[PBE+U] orthorhombic CoCrNiO4 (Imma): lattice parameter a = 5.812 Å, unit cell dimension b = 6.053 Å, cell parameter along the c axis = 8.093 Å
[GGA-PBEsol] Cu2NiSn (Amm2), +1% biaxial strain in the (001) plane: lattice parameter a = 4.295 Å, unit cell dimension b = 5.484 Å, cell parameter along the c axis = 9.113 Å, volumetric mass density = 9.423 g/cm3, mean NN distance = 2.562 Å, shortest Cu–X distance (X in the first shell) = 2.506 Å
[GGA-PBEsol] tetragonal SrS2 (I4/mcm): lattice parameter a = 6.035 Å, cell parameter along the c axis = 7.614 Å, volumetric mass density = 3.635 g/cm3, mean NN distance = 2.424 Å; vs measured: a = 6.095, c = 7.616 Å (cell quoted from ICSD entry 642)
[GGA-PBEsol] B2 ScRu (Pm-3m): lattice parameter a = 3.169 Å, volumetric mass density = 7.620 g/cm3, mean NN distance = 2.744 Å, shortest Sc–X distance (X in the first shell) = 2.744 Å, longest Sc–X distance (X = first-shell neighbor) = 2.744 Å; vs measured: a = 3.203 Å (experimental lattice constant quoted from earlier work), density = 7.4 g/cm³ (B2)
[GGA-PBE] TaTiO4 (Cmmm), -1.5% biaxial strain in the (100) plane: lattice parameter a = 6.715 Å, unit cell dimension b = 6.712 Å, cell parameter along the c axis = 2.977 Å, volumetric mass density = 7.247 g/cm3, mean NN distance = 2.002 Å, shortest Ta–X distance (X in the first shell) = 2.010 Å
[GGA-PBE] trigonal SiC (P3m1), at 3 GPa: lattice parameter a = 3.079 Å, cell parameter along the c axis = 12.60 Å, volumetric mass density = 3.218 g/cm3, mean NN distance = 1.886 Å, shortest Si–X distance (X in the first shell) = 1.885 Å, longest Si–X distance (X = first-shell neighbor) = 1.894 Å; vs measured: SiC (6H, P63mc) at ambient pressure: density = 3.217 g/cm³ (X-ray)
[GGA-PBEsol] α-quartz SiO2 (P3221), at 6 GPa: lattice parameter a = 4.713 Å, cell parameter along the c axis = 5.280 Å, volumetric mass density = 2.947 g/cm3, mean NN distance = 1.615 Å, shortest O–X distance (X in the first shell) = 1.615 Å, longest O–X distance (X = first-shell neighbor) = 1.623 Å; vs measured: SiO2 (α-quartz, P3121) at ambient pressure: a = 4.9, c = 5.397 Å (single crystal), density = 2.6 g/cm³ (single crystal)
[GGA-PBEsol] In2AlGaN4 (P3m1), +0.8% uniaxial strain along [11-20]: lattice parameter a = 3.330 Å, cell parameter along the c axis = 10.93 Å, volumetric mass density = 6.015 g/cm3, mean NN distance = 1.973 Å, shortest Al–X distance (X in the first shell) = 1.867 Å, longest Al–X distance (X = first-shell neighbor) = 2.003 Å
[PBE+D3(BJ)] In3GaSe3S (P3m1), +0.75% biaxial strain in the (0001) plane: lattice parameter a = 3.954 Å, cell parameter along the c axis = 16.38 Å, volumetric mass density = 5.117 g/cm3, mean NN distance = 2.593 Å, shortest Ga–X distance (X in the first shell) = 2.535 Å, longest Ga–X distance (X = first-shell neighbor) = 2.632 Å
[GGA-PBE] cubic Mn3GaN (Pm-3m): lattice parameter a = 3.772 Å, volumetric mass density = 7.687 g/cm3, mean NN distance = 2.043 Å; vs measured: a = 3.922 Å (cubic antiperovskite, powder, 198 K, high-energy X-ray PDF refinement)
[GGA-PBEsol] trigonal Sr2GeMnO6 (P-3m1), at 1.5 GPa (remark: not the ground state): lattice parameter a = 5.405 Å, cell parameter along the c axis = 4.810 Å, volumetric mass density = 5.442 g/cm3, mean NN distance = 2.056 Å, shortest Mn–X distance (X in the first shell) = 1.893 Å, longest Mn–X distance (X = first-shell neighbor) = 1.893 Å
[r²SCAN] B20 PtAl (P2_13), at 9 GPa: lattice parameter a = 4.813 Å, volumetric mass density = 13.23 g/cm3, mean NN distance = 2.572 Å, shortest Pt–X distance (X in the first shell) = 2.572 Å, longest Pt–X distance (X = first-shell neighbor) = 2.587 Å, dilatation ΔV/V = -3.912 %; vs measured: PtAl (B20, P213) at ambient pressure: a = 4.855 Å; PtAl (P213) at ambient pressure: density = 12.8 g/cm³ (X-ray)
[GGA-PBEsol] orthorhombic MnCoPtNi (Pmm2), +1% biaxial strain in the (100) plane: lattice parameter a = 2.627 Å, unit cell dimension b = 3.615 Å, cell parameter along the c axis = 5.238 Å, volumetric mass density = 12.27 g/cm3, mean NN distance = 2.494 Å, shortest Ni–X distance (X in the first shell) = 2.525 Å
[GGA-PBE] rhombohedral Sc3InN4 (R-3m), +0.75% uniaxial strain along [1-100]: lattice parameter a = 3.251 Å, cell parameter along the c axis = 31.35 Å, volumetric mass density = 5.331 g/cm3, mean NN distance = 2.265 Å, shortest In–X distance (X in the first shell) = 2.325 Å, longest In–X distance (X = first-shell neighbor) = 2.342 Å
[GGA-PBEsol] monoclinic GaAlO3 (Cm), +1% uniaxial strain along [001]: lattice parameter a = 12.00 Å, unit cell dimension b = 2.983 Å, cell parameter along the c axis = 5.780 Å, volumetric mass density = 4.790 g/cm3, mean NN distance = 1.830 Å, shortest Ga–X distance (X in the first shell) = 1.823 Å
[GGA-PBEsol] stannite Cu2HgSiTe4: lattice parameter a = 6.101 Å, cell parameter along the c axis = 11.77 Å, volumetric mass density = 6.568 g/cm3, mean NN distance = 2.580 Å, shortest Hg–X distance (X in the first shell) = 2.826 Å, longest Hg–X distance (X = first-shell neighbor) = 2.826 Å; vs measured: a = 6.092, c = 11.831 Å (stannite, 300 K), density = 6.551 g/cm³ (stannite, 300 K, X-ray)
[DFT-LDA] rhombohedral Hf2IrAgSn2 (R3m), -1.6% uniaxial strain along [1-100]: lattice parameter a = 4.406 Å, cell parameter along the c axis = 21.84 Å, volumetric mass density = 12.01 g/cm3, mean NN distance = 2.666 Å, shortest Sn–X distance (X in the first shell) = 2.674 Å, longest Sn–X distance (X = first-shell neighbor) = 3.123 Å
[r2SCAN+D3(BJ)] ZrPtS4 (P2/m), +1.5% biaxial strain in the (100) plane: lattice parameter a = 5.700 Å, unit cell dimension b = 3.669 Å, cell parameter along the c axis = 6.007 Å, volumetric mass density = 5.484 g/cm3, mean NN distance = 2.453 Å, shortest S–X distance (X in the first shell) = 2.426 Å
[rev-vdW-DF2] trigonal Ge2SbGaTe5 (P3m1), +1.2% uniaxial strain along [0001]: lattice parameter a = 4.181 Å, cell parameter along the c axis = 16.97 Å, volumetric mass density = 6.299 g/cm3, mean NN distance = 2.927 Å, shortest Sb–X distance (X in the first shell) = 3.002 Å, longest Sb–X distance (X = first-shell neighbor) = 3.185 Å
[GGA-PBE] orthorhombic W3Mo4 (Fmmm), +0.8% biaxial strain in the (001) plane: lattice parameter a = 3.198 Å, unit cell dimension b = 4.525 Å, cell parameter along the c axis = 31.17 Å, volumetric mass density = 13.77 g/cm3, mean NN distance = 2.737 Å, shortest W–X distance (X in the first shell) = 2.743 Å
[GGA-PBE] hexagonal Ti2Co3Pt3 (P6_3/mmc): lattice parameter a = 5.406 Å, cell parameter along the c axis = 8.683 Å
[GGA-PBE] orthorhombic NiGe (Pnma), +0.8% biaxial strain in the (001) plane: lattice parameter a = 5.450 Å, unit cell dimension b = 3.505 Å, cell parameter along the c axis = 5.778 Å, volumetric mass density = 7.903 g/cm3, mean NN distance = 2.358 Å, shortest Ni–X distance (X in the first shell) = 2.358 Å; vs measured: NiGe (Pnma): a = 5.381, b = 3.428, c = 5.811 Å (diffraction, on the paper's own axes)
[GGA-PBE] trigonal Zn2SeTe (P3m1), -0.75% biaxial strain in the (11-20) plane: lattice parameter a = 4.194 Å, cell parameter along the c axis = 6.863 Å, volumetric mass density = 5.321 g/cm3, mean NN distance = 2.525 Å, shortest Te–X distance (X in the first shell) = 2.617 Å, longest Te–X distance (X = first-shell neighbor) = 2.664 Å
[GGA-PBEsol] Cu2ZnSnS4 (I-42m), +2.25% biaxial strain in the (110) plane: lattice parameter a = 5.389 Å, cell parameter along the c axis = 11.01 Å, volumetric mass density = 4.569 g/cm3, mean NN distance = 2.321 Å, shortest Zn–X distance (X in the first shell) = 2.348 Å, longest Zn–X distance (X = first-shell neighbor) = 2.369 Å; vs measured: unstrained Cu2ZnSnS4 (kesterite, I-42m): a = 5.427, c = 10.848 Å (powder, X-ray diffraction), density = 4.54 g/cm³ (powder, measured density, not X-ray, direct density measurement)